DFT results

At the r²SCAN level, CsPt<sub>2</sub>Zn<sub>2</sub> in No. 139 shows a V/N of 21.5 Å3/atom.
At the PBE level, NiRuGa<sub>2</sub> in No. 225 shows a mass per unit volume of 9.39 g/cm^3, an energy above the convex hull of competing phases of 39 meV per atom, an atomization energy per atom of 4.50 eV/atom and a density of states at the Fermi level of 0.48 per eV per atom.
According to r²SCAN+rVV10, Zr2AlN in P-3m1 has a V/N of 16.3 Å3/atom.
At the r²SCAN+rVV10 level, UGeTe in No. 139 shows a mass per unit volume of 9.66 g/cm^3, an energy above the convex hull of competing phases of 25 meV per atom, an atomization energy per atom of 4.93 eV/atom and a density of states at the Fermi level of 0.50 per eV per atom. Experiment gives UGeTe (I4/mmm) a density of 9.81 g/cm³ (tetragonal, X-ray density).
According to r²SCAN+rVV10, RbInSn<sub>2</sub>Te<sub>6</sub> in No. 162 has a magnetic moment per atom of 0.00 μB per atom.
According to r²SCAN+U, Fe(OH)F2 in I4122 has a formation enthalpy of -2.00 eV/atom.
According to HSEsol, vacancy-ordered double perovskite cesium titanium iodide has a calculated E<sub>gap</sub> of 1.78 eV. When Cs2TiI6 (Fm-3m) is measured, the optical gap is 1.02 eV (powder, indirect optical onset).
At the r²SCAN level, La<sub>4</sub>Tc<sub>3</sub>O<sub>12</sub> in No. 148 shows a formation enthalpy of -2.82 eV/atom.
According to PBE, HoPt in No. 221 (remark: 4f moments left out) has a magnetic moment per atom of 0.00 μB per atom.
According to HSE06 with spin-orbit coupling, sodium aurate in No. 12 has a calculated E<sub>gap</sub> of 3.05 eV.
At the r²SCAN level, NiCrF<sub>6</sub> in No. 148 shows a mass per unit volume of 4.09 g/cm^3, an energy above the convex hull of competing phases of -47 meV per atom and an atomization energy per atom of 4.25 eV/atom.
At the r²SCAN level, U4BN3 in Pm-3m shows a formation enthalpy of -1.06 eV/atom.